Calculated properties

[the Hubbard-I limit (on PBEsol, with multiplets scaled to measurement)] ErCoSi2 (Cmcm, no. 63): f ion's valence in the Hubbard-I limit = 3, energy to bring an electron from the filled bands into the f shell, in the Hubbard-I limit = 3.1 eV